First-principles data

When tetragonal Ti3NbN4 (P4/mmm, tetragonal) is calculated with MACE-MPA-0 (machine-learned potential), the volume is 9.9 Å^3/atom.
We ran DFT (PBEsol) on orthorhombic Hf2Zr3Si2N3 (Immm, orthorhombic) and found that its volume is 14.6 Å^3/atom.
We ran PET-MAD-S 1.6 (machine-learned potential) on Ti4NbRuC3N3 (Pm) and found that its volume is 10.1 Å^3/atom.
We ran PET-OMat-S (machine-learned potential) on RhPb2 (I4/mcm) and found that its volume is 23.0 Å^3/atom. In the lab, RhPb2 (I4/mcm) shows a volume of 21.64 Å³/atom (diffraction).
We ran DFT (PBEsol) on tetragonal Li2MgBi (P4/mmm, tetragonal) and found that its volume is 21.0 Å^3/atom.
When tetragonal lanthanum carbide is calculated with DFT (PBEsol), the volume is 16.5 Å^3/atom. In experiments on it, the volume is 16.95 Å³/atom (diffraction).
We ran DFT (PBEsol) on triclinic Zn6Se3Te2S (P1, triclinic) and found that its volume is 21.3 Å^3/atom.
When monoclinic W2MoGeSi5 (Cm, monoclinic) is calculated with DFT (r2SCAN), the volume is 13.7 Å^3/atom.
When trigonal SnCd2Se2Te (P3m1, trigonal) is calculated with SevenNet-l3i5 (machine-learned potential), the volume is 26.5 Å^3/atom.
We ran DFT (r2SCAN) on fcc metallic rhodium and found that its volume is 14.0 Å^3/atom. Experiment gives it a volume of 13.75 Å³/atom (diffraction).
When polar orthorhombic zirconium oxide is calculated with DFT (PBEsol), the volume is 11.2 Å^3/atom. When ZrO2 (Pca21) is measured, the volume is 11.28 Å³/atom (diffraction).
We ran DFT (r2SCAN) on rhombohedral ScGaO3 (R32, rhombohedral) and found that its volume is 10.8 Å^3/atom.
When cubic IrCoAl2 (Fm-3m, cubic) is calculated with DFT (r2SCAN), the volume is 12.5 Å^3/atom.
We ran DFT (PBEsol) on monoclinic Mn2BiSbSe4I2 (Cm, monoclinic) and found that its volume is 26.1 Å^3/atom.
When tetragonal SrHfO3 (I4/mcm) is calculated with DFT (PBE), the volume is 14.0 Å^3/atom.
When body-centered cubic elemental sodium is calculated with LAK, the volume is 37.3 Å^3/atom. In experiments on it, the volume is 37.98 Å³/atom (78 K, diffraction).
We ran DFT (PBEsol) on zinc-blende BP (F-43m) and found that its volume is 11.5 Å^3/atom. Experiment gives it a volume of 11.68 Å³/atom (diffraction).
When Ti4N4SO (Cm) is calculated with SevenNet-0 (machine-learned potential), the volume is 17.2 Å^3/atom.
We ran PBEsol+D3(BJ) on rhombohedral ordered In0.5Ga0.5Se (R3m, rhombohedral) and found that its volume is 25.0 Å^3/atom.
When monoclinic LiGeTaO5 (C2/c, monoclinic) is calculated with SevenNet-l3i5 (machine-learned potential), the volume is 13.0 Å^3/atom. Experimentally, it has a volume of 12.59 Å³/atom (diffraction).
When rocksalt thallous bromide is calculated with SevenNet-l3i5 (machine-learned potential), the volume is 38.6 Å^3/atom. Experiment gives TlBr (Pm-3m) a volume of 31.52 Å³/atom (diffraction).
We ran DFT (PBEsol) on Fe2TeO6 (P42/mnm) and found that its volume is 9.8 Å^3/atom. In the lab, Fe2TeO6 (P42/mnm) shows a volume of 10.71 Å³/atom (diffraction).
We ran DFT (PBEsol) on KLiTaNbO6 (R3) and found that its volume is 12.4 Å^3/atom.
We ran DFT (PBE) on rhombohedral CuInSe2 (copper indium selenide) (R3m, rhombohedral) and found that its volume is 25.7 Å^3/atom. Experiment gives CuInSe2 (I-42d) a volume of 24.26 Å³/atom (diffraction).